With HSE06 hybrid DFT, we obtain for the (3 1 1) face of BaBi3 in Pm-3m, cubic (6.1 Å film) a calculated band gap of 0.00 eV.
With GFN1-xTB (tight binding), we obtain for a B_C center in CSi5 in P-3m1, trigonal (1 in 6) a density of states within about 0.4 eV of the Fermi level of 0.147 states/eV per atom.
With SCAN, we obtain for an I_S center in La3SSe2 in P-3m1, trigonal (1 in 4) a density of states within about 0.4 eV of the Fermi level of 0.567 states/eV per atom.
With HSE06 hybrid DFT, we obtain for the (0 0 1) face of orthorhombic AgCl2Cs (8.3 Å film) a calculated smallest direct gap of 4.140 eV.
Calculations on a neutral V_La center in AuLa2Pt2 in P4/mbm, tetragonal (30-atom cell) with r2SCAN meta-GGA yield a density of states within about 0.4 eV of the Fermi level of 0.469 states/eV per atom.
Calculations on Al substituting for In (site 2 of 5) in Ag9In5 in P3m1 (6.67% Al) with r2SCAN meta-GGA yield a lattice constant a of 3.036 Å, a lattice constant c of 35.23 Å, a mean distance from the doped site to its 9 nearest neighbours of 2.961 Å and a change in volume per atom of -0.827 %.
Calculations on a Ga_Zn center (site 1 of 3) in HgO3Zn2 in Fdd2, orthorhombic (1 in 8) with DFT-LDA yield a calculated gap between filled and empty levels of 0.000 eV.
Calculations on a Mg_In center (next to 2 As and 2 P) in ordered InP0.4As0.4Sb0.2 in Cm, monoclinic (1 in 15) with MACE-MPA-0 (machine-learned potential) yield a substitution energy of -0.62 eV.
With r2SCAN+rVV10, we obtain for a Ga_Zn center (next to 3 Pd) in Ba4CuPdZn2 in P-6m2, hexagonal (1 in 8) a substitution energy of -0.42 eV.
In the lab, PuOCl (P4/nmm) shows a volume of 18.22 Å³/atom (diffraction). With MACE-MPA-0 (machine-learned potential), we obtain for PuOCl in P4/nmm a volume of 18.2 Å³/atom.
Calculations on As2ScZn2 in P-3m1, trigonal with HSE06 hybrid DFT yield a density of states within about 0.4 eV of the Fermi level of 0.343 states/eV per atom.
Calculations on a neutral Rh_S center in PdRh2S4 in I41/amd, tetragonal (28-atom cell) with r2SCAN meta-GGA yield a density of states within about 0.4 eV of the Fermi level of 0.706 states/eV per atom.